Computed values

Compound  Space group  Case  expt.  Theory  Result
TaNO  C2/m  +2.25% uniaxial strain along [010]  TaNO (C2/m): a = 12.931, b = 3.874, c = 6.698 Å (powder X-ray diffraction, on the paper's own axes)  DFT-PBEsol  lattice constant a 12.92 Å; lattice constant b 3.953 Å; lattice constant c 6.673 Å; density 8.617 g/cm³; mean distance to the nearest neighbour 1.957 Å; shortest distance from N to its first shell of neighbours 1.917 Å
rhombohedral KLiTa2O6  No. 146  at 3 GPa  -  HSE06@PBE  computed band gap 4.82 eV
Al6P5As  P3m1  -1% biaxial strain in the (0001) plane  -  DFT-PBEsol  strain normal to the (0001) plane 0.567 %
NbAlB4  Pmmm  -  -  DFT-PBE  formation energy -0.35 eV per atom